| Compound | Space group | Case | expt. | Theory | Result |
|---|---|---|---|---|---|
| GaTlTeSe | Ama2, #40 | - | - | r2SCAN meta-GGA | theoretical energy gap 0.7 eV |
| SiGe | I-4m2, #119 | - | - | DFT (PBE) | E_form 0.3 eV/atom |
| HfTiCrN3 | P3m1, #156 | - | - | DFT (PBE) | D(E) averaged from about 0.2 eV below to about 0.2 eV above EF 0.395 states/eV per atom; spin polarization ratio near the Fermi energy 3.19 %; largest on-site spin moment 2.171 Bohr magnetons |
| HfCo2SrO6 | R-3c, #167 | - | - | PBE+U | lattice parameter a 5.469 angstrom; c 34.03 angstrom |
| NiZr | R-3m, #166 | at 7.5 GPa | - | DFT (PBEsol) | D(E) averaged from about 0.2 eV below to about 0.2 eV above EF 0.781 states/eV per atom; ⟨vF⟩ 4.315 10⁵ m/s; relative enthalpy ΔH vs. the P4/nmm polymorph 200.0 meV per atom |
| TiWO4 | Cmmm, #65 | - | - | DFT (PBEsol) | D(E) averaged from about 0.2 eV below to about 0.2 eV above EF 0.584 states/eV per atom; shear modulus (VRH average) 112.7 GPa; E_VRH 294.9 GPa |
| AlGaO3 | Cm | - | - | DFT (PBE) | effective mass of electrons 0.41 mₑ |
| WVSe2S2 | P3m1, #156 | - | - | DFT-LDA | D(E) averaged from about 0.2 eV below to about 0.2 eV above EF 0.593 states/eV per atom |
| WGeSiO6 | P2, #3 | - | - | DFT (PBE) | ρ 3.738 g/cm³; ⟨dNN⟩ 1.698 angstrom; lattice parameter a 5.463 angstrom; b-axis length 5.493 angstrom; c 5.791 angstrom; lattice parameter β (conventional cell) 103.4 degrees |
| Ge5SiN8 | I-4, #82 | - | - | r2SCAN meta-GGA | effective mass of electrons 0.28 mₑ |
| kesterite-type SnCu2MgS4 | - | +1.5% uniaxial strain along [001], other dimensions held | SnCu2MgS4 (I-4): band gap = 1.55 eV (film, optical absorption) | GLLB-SC | theoretical minimum direct energy gap 1.445 eV |
| YScMgO4 | Aem2, #39 | at 3 GPa | - | r2SCAN meta-GGA | average volume per atom 11 Å3/atom |
| Ga2In4NSb5 | P3m1, #156 | - | - | PET-OMAD-S (machine-learned potential) | lowest ω_opt(Γ) (< 0 if imaginary) 22.51 1/cm |
| VNb2Ti2N5 | I4mm, #107 | - | - | RPBE | average volume per atom 10 Å3/atom |
| P-AuBr | - | - | - | optB88-vdW | shear modulus (VRH average) 8.27 GPa; E_VRH 21.88 GPa; elastic stiffness c11 30.98 GPa; elastic stiffness c12 20.96 GPa; elastic stiffness c13 15.25 GPa |
| Zr3ZnLa2O10 | I-4m2, #119 | - | - | DFT (PBE) | effective mass of electrons 0.62 mₑ |
| Mg2SiSe6S | - | sheet | - | GLLB-SC | effective mass of electrons 0.41 mₑ |
| Al2Ga5P2As5 | R3m, #160 | +1.5% uniaxial strain along [1-100] | - | PET-MAD-S 1.6+D3(BJ) (machine-learned potential) | E_strain 1.598 meV per atom; σ_uniaxial (tensile > 0) 1.613 GPa |
| MoTi3Si3Ge | Pmm2, #25 | +1.6% biaxial strain in the (100) plane | - | r2SCAN meta-GGA | average volume per atom 15 Å3/atom |
| ZrSrO3 | Pm-3m, #221 | at 20 GPa | - | rev-vdW-DF2 | direction-averaged hole mass mh (harmonic mean) 1.140 mₑ |
| PdFe | Pm-3m | at 7.5 GPa | PdFe (CuAuI type, P4/mmm) at ambient pressure: ordered moment = 2.85 μB (for Fe) | DFT (PBE) | D(E) averaged from about 0.2 eV below to about 0.2 eV above EF 1.367 states/eV per atom; spin polarization ratio near the Fermi energy -84.90 %; largest on-site spin moment 3.001 Bohr magnetons |
| Al3YN4 | P3m1, #156 | - | - | DFT (PBEsol) | direction-averaged hole mass mh (harmonic mean) 0.787 mₑ |
| AlSbO4 | P3221, #154 | - | - | DFT (PBE) | average volume per atom 16 Å3/atom |
| CoNi3Si8 | R-3m | +2% uniaxial strain along [100], other dimensions held | - | DFT-LDA | D(E) averaged from about 0.4 eV below to about 0.4 eV above EF 0.222 states/eV per atom; E_strain 3.985 meV per atom; σ_uniaxial (tensile > 0) 5.222 GPa |
| Ni4Pd2PtFe | P4mm, #99 | - | - | EAM (force field) | lowest ω_opt(Γ) (< 0 if imaginary) 105.9 1/cm |
| ZnCd2S3 | P3m1, #156 | - | - | GW (G0W0@PBE) | theoretical energy gap 2.1 eV |
| AlCu2Ag2 | Immm, #71 | -1.2% biaxial strain in the (100) plane | - | DFT (PBE) | D(E) averaged from about 0.2 eV below to about 0.2 eV above EF 0.282 states/eV per atom; E_strain 1.948 meV per atom; mean biaxial stress (tension positive) -1.654 GPa |
| TiSiO4 | P2, #3 | - | - | rigid-ion Morse (force field) | shear modulus (VRH average) 23.54 GPa; E_VRH 49.60 GPa; polycrystalline Poisson's ratio ν (Hill average) 0.054; polycrystalline longitudinal elastic wave velocity vl 4.474 km/s; aggregate shear-wave velocity VS 3.073 km/s; Debye temperature from elastic wave velocities 399.2 K |
| InGaO3 | R32 | -1.5% biaxial strain in the (10-10) plane | - | CHGNet 0.3.0 (machine-learned potential) | E_strain 3.209 meV per atom; mean biaxial stress (tension positive) -2.975 GPa |
| Ni2Pt2SiGe3 | Pm, #6 | -1.5% biaxial strain in the (010) plane | - | r2SCAN meta-GGA | average volume per atom 14 Å3/atom |
| Sr3GeS | P3m1, #156 | +3% biaxial strain in the (0001) plane | - | DFT (PBEsol) | lattice parameter a 4.996 angstrom; c 8.468 angstrom; ρ 3.335 g/cm³; ⟨dNN⟩ 3.058 angstrom; shortest S nearest-neighbour distance 2.992 angstrom; largest S–ligand distance in the first coordination shell 3.006 angstrom |
| PdTi2ZrSi4 | Pm, #6 | +3% uniaxial strain along [010] | - | DFT (PBEsol) | lattice parameter a 4.942 angstrom; b-axis length 3.780 angstrom; c 6.646 angstrom; ρ 5.428 g/cm³; ⟨dNN⟩ 2.496 angstrom; shortest Ti nearest-neighbour distance 2.515 angstrom |